Calculated properties

formula, symmetry, case, functional, calculated direct band gap [eV], measured
MgO6Zn5, "P3m1, trigonal", (0001) in-plane biaxial strain of -1%, DFT-PBEsol, 0.773, -
wurtzite BeO, -, (0001) in-plane biaxial strain of +2.4%, GW (G₀W₀@PBE), 9.606, "unstrained BeO (wurtzite, P63mc): band gap = 10.6 eV"